Formula, Symmetry, Case, Functional, Remark, Result, observed
BaAgFeAs2, #22, -, r²SCAN, -, DOS near E_F (about ±0.4 eV) 0.276 states/eV per atom; largest local spin magnetic moment μ_spin 3.244 μB, -
Fe2PtPd, #123, ferromagnetic configuration, GGA-PBEsol, -, E_form -0.1 eV atom⁻¹, -
Mn2Ni4MgSi, #166, -, GGA-PBEsol, -, cell volume per atom 12 A^3/atom, -
Ta2W2MoN5, #156, +2.4% isotropic strain within the (0001) plane, PET-MAD-S 1.6 (machine-learned potential), -, strain energy E_s 21.43 meV per atom; average in-plane stress (tensile positive) 13.57 GPa, -
LiMg4As3, #187, -, GGA-PBEsol, -, cell volume per atom 21 A^3/atom, -
TaW2MoS8, #187, -, GFN1-xTB (tight binding), -, compression modulus 60 GPa, -
2H-PbI2, P-3m1, -3.6% biaxial strain in the (0001) plane, PBE+D3(BJ), -, static dielectric constant 15, unstrained PbI2 (P-3m1): static permittivity 20.8 (at 0.5 to 1 MHz)
NbMo3Se8, #25, [001] axis strained uniaxially by +3%, r2SCAN+D3(BJ), doubtful, DOS near E_F (about ±0.4 eV) 0.252 states/eV per atom, -
PbHgSe2, -, "sheet, +1.5% biaxial strain in its plane", PET-MAD-S 1.6 (machine-learned potential), without LO-TO splitting, highest-frequency Γ mode without LO–TO splitting 169 1/cm, -
HfSeTe, #11, -, PET-MAD-S 1.6 (machine-learned potential), doubtful: it includes the strain energy of another functional's geometry, relative energy E_rel (reference: P3m1 ordering) -1.984 meV per atom, -
BaNi2AsBi, #107, -, r²SCAN, -, DOS near E_F (about ±0.2 eV) 0.674 states/eV per atom, -
Ge3Si, P3m1, -1.5% biaxial strain in the (0001) plane, GGA-PBE, -, theoretical E_g (direct) 0.398 eV, -
NaBiSeTe, #156, -, PET-OMat-S (machine-learned potential), -, E_form -0.4 eV atom⁻¹, -
ScCu2GaO4, #164, -1.5% isotropic strain within the (0001) plane, GGA-PBE, -, lowest optical-branch frequency at the BZ center (negative for an imaginary mode) 53.06 1/cm, -
magnesium metasilicate, #12, [010] axis strained uniaxially by +2.25%, GGA-PBEsol, -, electron effective mass m* 0.42 mₑ, -
Ge2TiSnO6, #160, -, MACE-MPA-0 (machine-learned potential), -, E_form -1.9 eV atom⁻¹, -
lithium indium telluride, #156, +1.5% isotropic strain within the (0001) plane, GGA-PBE, -, cell volume per atom 35 A^3/atom, -
rock-salt calcium telluride, #225, [001] axis strained uniaxially by -1%, GW (G₀W₀@PBE), doubtful: the result may have an error that comes from the set-up or the analysis, theoretical energy band gap 2.7 eV, unstrained CaTe (Fm-3m): optical gap 4.1 eV
CuCrPbO4, C2/m, -, PBE+U, -, largest local spin magnetic moment μ_spin 2.930 μB, -
Ni5Zn2Al3, P4/mmm, -, PET-OMat-S (machine-learned potential), -, second-order elastic constant C44 112.0 GPa, -
sudburyite (PdSb), P63/mmc, "+4.5% biaxial strain in the (10-10) plane, other dimensions held", revTPSS, -, DOS near E_F (about ±0.2 eV) 0.480 states/eV per atom; strain energy E_s 57.54 meV per atom; average in-plane stress (tensile positive) 9.170 GPa, -
CoMgCr4O8, #216, -, GGA-PBEsol, not the ground state, E_form -1.9 eV atom⁻¹, -
Ni2Cu5, #12, -1% isotropic strain within the (001) plane, EAM (force field), -, strain energy E_s 1.480 meV per atom; average in-plane stress (tensile positive) -2.078 GPa, -
ZrMo2O8, -, "sheet, +3.2% uniaxial strain in its plane, at right angles to a shortest lattice vector, other dimensions held", GGA-PBEsol, -, valence band maximum below the vacuum level 8.8 eV, -
Mn2FeNi9, #123, -, SevenNet-0 (machine-learned potential), -, compression modulus 175 GPa, -
ordered HgS0.5Se0.5, #115, +0.5% isotropic strain within the (001) plane, GGA-PBE, -, lowest optical-branch frequency at the BZ center (negative for an imaginary mode) 21.60 1/cm, -
Al2CaS4, #227, -, GGA-PBE, -, E_form -1.2 eV atom⁻¹, -
GaTiTaO6, #102, at p = 7.5 GPa, r²SCAN, -, cell volume per atom 10 A^3/atom, -
ordered Sc0.6Ga0.4N, #139, -, GGA-PBEsol, -, theoretical E_g (direct) 0.326 eV, -
alpha-AuO2F6, -, [100] axis strained uniaxially by -2%, PBEsol+D3(BJ), "doubtful: the average over energy may be far from the value at the Fermi level itself, and can even change the other way", DOS near E_F (about ±0.2 eV) 0.910 states/eV per atom, -
ScPb2TaO6, #123, -, GGA-PBEsol, doubtful, harmonic average of the effective mass of holes over crystal directions 0.476 mₑ, -
ordered In0.5Al0.5N, #156, -, PET-OMat-S (machine-learned potential), -, cell volume per atom 13 A^3/atom, -